Calculated properties

Q: What does LDA give for Mg2CdZnO4 (space group P4/mmm) (-3% biaxial strain in the (001) plane)?
A: The mean atomic volume is 10.0 Å³/atom.

Task: estimate the PET-OMat-S+D3(BJ) (machine-learned potential) result for the lithium copper oxide Li₃CuO₃ (space group P4₂/mnm) (+1.5% isotropic strain within the (001) plane).
Answer: mean atomic volume 9.6 Å³/atom

Task: estimate the rev-vdW-DF2 result for the tungsten tin telluride WSnTe₄ (space group P6̄m2).
Answer: mean atomic volume 28.1 Å³/atom

Q: What does PBE give for the magnesium cadmium zinc oxide Mg₃CdZn₄O₈ (space group Pm) (pressure: 6 GPa)?
A: The mean atomic volume is 12.2 Å³/atom.

Task: estimate the PBEsol result for intermetallic Fe₄Co₃Pd (space group P4/mmm) (ordering with P4/mmm symmetry, 33% of pairs unlike).
Answer: mean atomic volume 11.6 Å³/atom

Task: estimate the rVV10 result for YPbAsI₂ (space group P6̄m2).
Answer: mean atomic volume 44.7 Å³/atom

Task: estimate the rVV10 result for Ga₂NI (space group P6̄m2).
Answer: mean atomic volume 22.7 Å³/atom

Q: What does PBE give for the bismuth scandium aluminum oxide BiScAl₂O₆ (space group I4̄2m) (pressure: 2 GPa)?
A: The mean atomic volume is 10.3 Å³/atom.

Task: estimate the MACE-MPA-0 (machine-learned potential) result for Ni₄GeSi₃ (space group Pm) (uniaxial [001] strain of +1.5%).
Answer: mean atomic volume 12.5 Å³/atom

Task: estimate the PET-OMat-S (machine-learned potential) result for intermetallic NdGa (space group Cmcm) (-1% isotropic strain within the (010) plane).
Answer: mean atomic volume 26.2 Å³/atom
Measurements on unstrained NdGa (Cmcm) find a volume of 26.04 Å³/atom (diffraction).

Q: What does PBEsol give for intermetallic Mo₂RhPt (space group Pmm2) (+1.6% isotropic strain within the (100) plane)?
A: The mean atomic volume is 14.9 Å³/atom.

Q: What does LDA give for the hafnium titanium oxide HfTi₃O₈ (space group Cmmm) (+1% isotropic strain within the (001) plane)?
A: The mean atomic volume is 10.7 Å³/atom.